crystal  symmetry  system  method  remark  result  experimental value
LiScAl2  F-43m  -  r2SCAN+rVV10  -  volume 16.8 Å³ per atom  -
NF3  R3m  (01-15) surface plane  r2SCAN+rVV10  -  surface energy 0.07 J/m²  -
NbTiHf3N5  Cm  -  PBEsol  -  energy of formation -1.74 eV per atom  -
TiZnCuO4  Imma  -  r2SCAN  without LO-TO splitting  top optical phonon 694 cm⁻¹  -
GaCsP2  Cmme  -  r2SCAN  -  lattice thermal conductivity in its best direction at 300 K by the Boltzmann equation in r2SCAN 2.41 W/(m K)  -
trirutile MgBi2O6  -  (213) surface plane  r2SCAN  -  ionization potential 6.30 eV  -
KTlGa2Te3  C2/m  -  r2SCAN+rVV10  -  energy of formation -0.61 eV per atom  -
Cu2S  P-3m1  (02-21) surface plane  r2SCAN+rVV10  -  work function 4.98 eV  -
CaAuSn  F-43m  -  r2SCAN  -  energy of formation -0.71 eV per atom  -
BeMn3Si4  P4/mmm  -  PBEsol  -  density 5.51 g/cm³; energy above competing phases 110 meV/atom; states at Fermi level 0.48 per eV per atom  -
NiP2  Pnnm  -  r2SCAN  -  energy of formation -0.44 eV per atom  NiP2 (C2/c): formation enthalpy -129 kJ/mol (powder, thermochemical tables)
Tl4Os7ThPr22  P6_3mc  -  r2SCAN  4f levels left out  theoretical band gap 0.00 eV  -
Bi2Ca2O7  Imma  -  HSE06  -  theoretical band gap 1.90 eV  -
N2O  Pnma  -  rev-vdW-DF2  -  volume 16.0 Å³ per atom  -
Au3ReTa2  P4/nmm  -  r2SCAN  -  net moment 0.00 μB per atom  -
K3NaO  Pm-3m  -  r2SCAN  -  theoretical band gap 0.00 eV  -